formula; symmetry; case; measured; theory; remark; result
Na₂YInI₆; R3; -; -; GGA-PBEsol; -; me* 0.88 m₀
AuAl₃As₂Se₂; P4̄m2; -; -; GGA-PBEsol; -; atomic volume 23.4 Å^3/atom
Sr₂Pb; Fm3̄m; -; -; GGA-PBEsol; -; calculated minimum direct energy gap 0.428 eV
delafossite PdCoO₂; R3̄m; uniaxial [0001] strain of +1%; PdCoO2 (R-3m): plasma energy 0.285 eV (along c, at room temperature, from a fit to reflectance spectra, on a single crystal); r²SCAN; doubtful: two programs disagree under PBEsol; "c-axis Drude plasma frequency 0.269 eV; ρλ figure of merit for c-axis transport 4320 10⁻¹⁶ Ω m²"
CuGeSb; P2₁3; -; -; GGA-PBEsol; -; compression modulus 86 GPa
B₃As₂Sb; Imm2; uniaxial [010] strain of +1.5%; -; HSE; -; calculated bandgap 1.39 eV
chalcopyrite silver aluminium selenide; -; -; -; MS2; -; ΔEf -0.63 eV per atom
NbMoSi₄C₆; P3m1; -; -; TM; -; net magnetization 0.04 μB/atom
Pd2Ni; I4/mmm; -; -; HSE; -; "density of states within about 0.2 eV of the Fermi energy 0.297 states/eV per atom; near-EF spin polarization -34.84 %; largest atomic spin magnetic moment 1.360 μB"
Pd₂NiIn₄; R3̄m; in the Pd₂NiSn₄ lattice; -; HSE; -; density of states within about 0.2 eV of the Fermi energy 0.399 states/eV per atom
BaIrRhO6; P312; -; -; r²SCAN; doubtful; "shortest center-to-vertex distance in the Ir coordination polyhedron 1.928 Å; d_max from Ir to its first coordination shell 1.928 Å"
Li₃Tl₂Br₅; C2/m; -; -; PET-MAD-S 1.6 (machine-learned potential); -; "modulus of rigidity (Hill average) 8.77 GPa; VRH-averaged elastic modulus E 22.78 GPa; highest zone-center phonon frequency of the computed cell 343.4 1/cm; VRH Poisson's ratio 0.299; longitudinal acoustic velocity (polycrystalline average) 2.490 km s⁻¹; vt (polycrystal) 1.333 km s⁻¹"
LaRuIn₅; P4/mmm; -; -; r²SCAN; -; density of states within about 0.2 eV of the Fermi energy 0.402 states/eV per atom
Ti₂Ru; P4/mmm; -; -; GGA-PBEsol; -; ρλ figure of merit for c-axis transport 13.87 10⁻¹⁶ Ω m²
Ca₄Cd₂SbAsBi₂; Cm; -; -; r²SCAN; -; ΔEf -0.92 eV per atom
anti-CdI2-type dititanium oxide; -; [112̄0], [11̄00] shear strain component = +3%; -; PBEsol+DMFT; -; "largest long-lived d-shell local moment in the paramagnetic state 0.068 μB; largest instantaneous d-shell moment m_inst 1.576 μB; ratio of the quasiparticle effective mass to the band mass 1.222"
Pd₅PtCu₂; I4/mmm; -; -; GGA-PBEsol; -; compression modulus 206 GPa
Ni₁₀SiGe; P1̄; -; -; r²SCAN; -; net magnetization 0.30 μB/atom
Ag₂HgGeSe₂Te₂; Fmm2; uniaxial [100] strain of -3%; -; r²SCAN; -; "d_max from Se to its first coordination shell 2.773 Å; mean ε_trans 1.037 %"
RbScIn₂I₆; R3; -; -; GGA-PBEsol; -; compression modulus 13 GPa
HfNb2N3; P-6m2; -; -; PET-MAD-S 1.6 (machine-learned potential); -; "modulus of rigidity (Hill average) 182.2 GPa; VRH-averaged elastic modulus E 438.9 GPa; elastic modulus C11 498.4 GPa; elastic modulus C12 158.9 GPa; elastic modulus C13 84.81 GPa; elastic modulus C33 570.3 GPa"
TaRhAgCu; F4̄3m; in the TaRhCoCu lattice; -; OFR2; -; "density of states within about 0.2 eV of the Fermi energy 0.825 states/eV per atom; mean magnitude of the group velocity on the Fermi surface 2.865 10⁵ m/s"
Ti₄GaPb; P6̄m2; -; -; PET-MAD-S 1.6 (machine-learned potential); -; ΔEf -0.26 eV per atom
NiAs-type scandium monotelluride; -; -; -; SCAN+rVV10; -; ΔEf -1.29 eV per atom